[DFT-r2SCAN] tetragonal Pb₄Ga₄GeS₁₂ (P-42₁c), +3.6% (001) biaxial strain: theoretical smallest direct gap = 2.869 eV; vs measured: unstrained Pb4Ga4GeS12 (P-421c): band gap = 2.35 eV (optical spectrum)
[rev-vdW-DF2] monoclinic YAlCl₆ (C2), +1% (001) biaxial strain: V/N = 26 Å^3/atom
[DFT-r2SCAN] trigonal BaCrPO₆ (P312): Debye temperature Θ_D from the average sound velocity = 477.7 K
[HSE06+D3] Zn3SiO2F6 (P-3m1): theoretical bandgap energy = 5.3 eV
[MACE-MPA-0 (machine-learned potential)] cubic Mg₂Ta₂O₇ (Fd-3m): V/N = 12 Å^3/atom
[DFT-HSE06] trigonal PbHgSe₂ (P3m1): theoretical bandgap energy = 1.1 eV
[vdW-DF-cx] tetragonal Ir₄HgTl₃ (P4/mmm) (remark: doubtful): average DOS within approximately ±0.2 eV of the Fermi level = 0.515 states/eV per atom
[DFT-HSE06] monoclinic GaB₅N₃P₃ (Cm): average DOS within approximately ±0.4 eV of the Fermi level = 0.115 states/eV per atom
[r²SCAN+D4] rhombohedral BSe (boron monoselenide) (R-3m), at a pressure of 1 GPa: m_e* = 0.33 m_0
[DFT-PBEsol] AgCd2GaSe4 (Cm), +2% biaxial strain in the (010) plane: V/N = 27 Å^3/atom
[WC] UCu2As2 (P-3m1): net magnetic moment μ = 0.4 Bohr magnetons per atom
[DFT-PBEsol] tetragonal Co₂Pt₄AuNi (P4mm): theoretical bandgap energy = 0.0 eV